DFT results

InGaAlP3 (Imm2), (010) surface, 6.0 Å film
functional: HSE06@PBE
electron affinity (EA): 4.65 eV

Ag, (111) film, about 10 Å thick, with Sn for the outermost Ag
functional: PBEsol
vacuum work function: 3.96 eV

PtS (P42/mmc, #131), neutral sulfur-on-platinum antisite, (001)-oriented, in-plane biaxial strain of -0.75%, supercell size 32 atoms
functional: PBEsol
average outward relaxation of the first-neighbor shell around the defect: 0.035 Å
maximum host-atom displacement Δr_max: 0.051 Å

Hf3ZrO8 (P1, #1)
functional: TPSS
harmonic mean of the directional hole effective masses: 1.868 mₑ

cuprite (Cu2O), (111) surface, 4.9 Å slab
functional: HSE03
electron affinity (EA): 4.11 eV
lab value: Cu2O (cuprite, Pn-3m): electron affinity 3.3 eV (approximate)

Ti2AuCu(110) surface (P4mm, #99), 6.8 Å slab
functional: PBE
remark: doubtful: it includes the strain energy of another functional's geometry
surface energy: 1.64 J/m^2

MgPbSSe (R3m, #160)
functional: PET-MAD-S 1.6 (machine-learned potential)
bulk modulus B0: 58 GPa

C49-TiSi2
functional: revPBE
DOS within ~0.2 eV of EF: 0.253 states/eV per atom

L21 MnNi2Al(110) surface, 4.0 Å slab
functional: LDA
vacuum work function: 4.58 eV

TiNbInC (P-6m2), (11-20) surface, 7.9 Å film
functional: PBEsol
remark: doubtful: it includes the strain energy of another functional's geometry
surface energy: 2.44 J/m^2

MgAl2H8 (P-3m1, #164)
functional: PBE+D3(BJ)
unit cell dimension a: 5.179 Å
density ρ: 1.088 g/cm3
average nearest-neighbor distance ⟨dNN⟩: 1.638 Å
average layer-to-layer distance: 5.670 Å
lab value: a = 5.21, c = 5.84 Å (8 K, X-ray and neutron powder diffraction), density 1.1 g/cm³

CoPtNi (Imm2, #44)
functional: SevenNet-l3i5 (machine-learned potential)
bulk modulus B0: 232 GPa

MgSiO3(100) surface (C2/m, #12), 20.7 Å slab
functional: rigid-ion Morse (force field)
surface energy: 1.23 J/m^2

rock-salt TaC (Fm-3m), W substituting for Ta, 1 in 16
functional: WC
DOS within ~0.4 eV of EF: 0.318 states/eV per atom

Be2ZnCd3Te6 (P1, #1), neutral zinc-on-cadmium antisite (site 1 of 3), 36-atom simulation cell, with respect to the elemental phases
functional: PBEsol
formation energy E_f: -0.06 eV

Al3GaAs2Sb2 (P3m1, #156)
functional: PET-MAD-S 1.6 (machine-learned potential)
bulk modulus B0: 59 GPa

Sb3GaSe4Te2 (Cm, #8)
functional: PET-MAD-S 1.6+D3(BJ) (machine-learned potential)
volume per atom: 27.3 Å3/atom

zinc blende InP (F-43m, #216), lead replacing indium, 1 out of 27
functional: LDA
remark: doubtful
net μ_spin per cell: 0.498 μB
largest atomic spin magnetic moment: 0.053 μB

Pt4SeS7 (P3m1)
functional: PBE
calculated energy band gap: 0.45 eV

RuNiAl2 (P4/mmm, #123)
functional: r²SCAN
DOS within ~0.4 eV of EF: 0.346 states/eV per atom

MgB2TiO6 (R-3, #148), neutral boron vacancy, 40-atom simulation cell, with respect to the elemental phases
functional: PBEsol
formation energy E_f: 10.53 eV

Y4HfZr3O14 (R-3m, #166)
functional: SevenNet-l3i5 (machine-learned potential)
isotropic aggregate VS: 3.862 km/s
elastic-constant Debye temperature TD: 538.2 K

Lu2Pd2In (P4/mbm, #127)
functional: r²SCAN
unit cell dimension a: 7.622 Å
unit-cell edge length c: 3.598 Å
density ρ: 10.77 g/cm3
average nearest-neighbor distance ⟨dNN⟩: 2.832 Å
minimum interatomic distance: 2.778 Å

cubic LaTiO3
functional: PBEsol
volume per atom: 11.9 Å3/atom
lab value: volume 12.05 Å³/atom (diffraction)

Hf2ZrSnTi4O16 (C2, #5)
functional: SevenNet-0+D3(BJ) (machine-learned potential)
remark: doubtful: it relaxed to a cell whose proportions differ from the given one's by over 8%
isotropic shear modulus μ (Hill approximation): 74.94 GPa
E_VRH: 200.1 GPa
maximum zone-centre phonon frequency ω_max of the modelled cell: 747.9 1/cm
mixing energy relative to HfZrTi2O8 and HfSnTi2O8 in the I-4 structure: -9.235 meV/atom

Ta3B2, (100)-oriented film, thickness ~9 Å, Mo replacing the outermost Ta atoms
functional: r²SCAN
DOS within ~0.2 eV of EF: 0.527 states/eV per atom

NbW3S3Se4Te (Cm, #8)
functional: GFN1-xTB (tight binding)
DOS within ~0.4 eV of EF: 0.432 states/eV per atom

FePd (P63/mmc), (10-10) surface, 4.6 Å film
functional: PBE
vacuum work function: 4.45 eV

WMoAl10 (P312, #149), tin replacing aluminum (site 5 of 5), 1 out of 30
functional: PBE
DOS within ~0.4 eV of EF: 0.209 states/eV per atom

Sn4S5Se3 (P3m1), sheet, 1 layer
functional: HSE06@PBE
calculated energy band gap: 1.68 eV
lab value: bulk SnS1.25Se0.75 (alloy, P-3m1): optical gap 1.71 eV (300 K, piezoreflectance)

InGaSe2 (P-3m1, #164), isolated sheet, 3-layer-thick film
functional: PBE+D3(BJ)
remark: doubtful
electron affinity (EA): 4.64 eV

InGaAlAs3 (Imm2), (100) surface, 10.3 Å film
functional: HSE06@PBE
calculated energy band gap: 1.26 eV